Simulation summary

- B5 Fe1 Si4 (space group #160): PBE formation enthalpy 0.28 eV atom⁻¹
- Sr2ZrGeO6 (space group Fm-3m): PBEsol formation enthalpy -2.92 eV atom⁻¹
- Ga1 Sc1 Te3 (space group #156): PBE+D3(BJ) formation enthalpy -0.45 eV atom⁻¹
- ScNbMo2Fe2 (space group Imm2): TPSS (remark: doubtful: it includes the strain energy of another functional's geometry) formation enthalpy 0.01 eV atom⁻¹
- D1a WNi₄: PBEsol formation enthalpy -0.13 eV atom⁻¹
- orthorhombic tridymite (SiO₂) (space group #20): r2SCAN (remark: doubtful: it includes the strain energy of another functional's geometry) formation enthalpy -3.04 eV atom⁻¹ [expt.: SiO2 (P3221): formation enthalpy -910.6 kJ/mol (298.15 K, CODATA key value)]
- Co1 Cu1 Fe5 Pt1 (space group #123): SevenNet-0 (machine-learned potential) formation enthalpy -0.05 eV atom⁻¹
- Ge2 Ti1 Y2 (space group #127): PET-OMat-S (machine-learned potential) formation enthalpy -0.73 eV atom⁻¹
- Ba1 Hf1 O6 Sr1 Ti1 (space group #47): MACE-MPA-0+D3(BJ) (machine-learned potential) formation enthalpy -3.47 eV atom⁻¹
- Bi2 Nb1 O6 (space group #61): SevenNet-l3i5 (machine-learned potential) formation enthalpy -1.64 eV atom⁻¹
- Ba1 Ir1 O4 Pb1 (space group #107): MACE-MPA-0 (machine-learned potential) formation enthalpy -1.50 eV atom⁻¹
- Ni2Cu3Al3 (space group P-6m2): PBEsol (remark: doubtful: it includes the strain energy of another functional's geometry) formation enthalpy -0.27 eV atom⁻¹
- ordered Cu₃Sn₀.₅Si₀.₅ (space group #25): PBE (remark: doubtful: it includes the strain energy of another functional's geometry) formation enthalpy 0.01 eV atom⁻¹
- ordered W₀.₂₅Mo₀.₇₅N (space group #43): r2SCAN formation enthalpy -0.44 eV atom⁻¹
- ordered CdSe₀.₅Te₀.₅ (space group #115): PET-OMat-S (machine-learned potential) formation enthalpy -0.53 eV atom⁻¹
- C2 Cr1 Mo1 (space group #194): PBE (remark: doubtful: it includes the strain energy of another functional's geometry) formation enthalpy 0.01 eV atom⁻¹
- S1 Se1 Te2 Zn4 (space group #6): r2SCAN (remark: doubtful: it includes the strain energy of another functional's geometry) formation enthalpy -0.69 eV atom⁻¹
- LuTaO4 (space group P21): PBEsol (remark: doubtful) formation enthalpy -3.25 eV atom⁻¹
- ZrVAl6 (space group P4/mmm): PBEsol formation enthalpy -0.31 eV atom⁻¹
- La2SSe2 (space group P-6m2): PBE+D4 formation enthalpy -1.79 eV atom⁻¹
- ordered SnS₁.₅Se₀.₅ (space group #8), ordered, space group Cm, 42% unlike pairs: LDA (remark: doubtful: it includes the strain energy of another functional's geometry) formation enthalpy -0.47 eV atom⁻¹
- Re2S3Se, sheet: PBE formation enthalpy -0.32 eV atom⁻¹
- Al1 Co1 Mn1 Si1 (space group #216): PBE formation enthalpy -0.43 eV atom⁻¹
- B2 Ta1 Zr1 (space group #123): PBEsol formation enthalpy -0.55 eV atom⁻¹
- Al1 B1 N3 Y1 (space group #156): LDA formation enthalpy -1.05 eV atom⁻¹
- ordered Sn₀.₇₅Si₀.₂₅O₂ (space group #47): PBEsol formation enthalpy -1.89 eV atom⁻¹
- Ge1 S2 Se2 Sn1 (space group #156): r2SCAN (remark: doubtful: it includes the strain energy of another functional's geometry) formation enthalpy -0.30 eV atom⁻¹
- Hf3 N6 Nb2 W1 (space group #65): PBE (remark: doubtful: it includes the strain energy of another functional's geometry) formation enthalpy -1.17 eV atom⁻¹
- Li1 O6 Ti2 Y1 (space group #31): SevenNet-0 (machine-learned potential) formation enthalpy -3.09 eV atom⁻¹
- TaVN2 (space group Pmm2): PBE formation enthalpy -1.09 eV atom⁻¹
- AgCu6In5 (space group P3m1): MACE-MPA-0 (machine-learned potential) formation enthalpy 0.19 eV atom⁻¹
- Al3Ta2N3O4 (space group I-4m2): PW91 (remark: doubtful: it includes the strain energy of another functional's geometry) formation enthalpy -1.44 eV atom⁻¹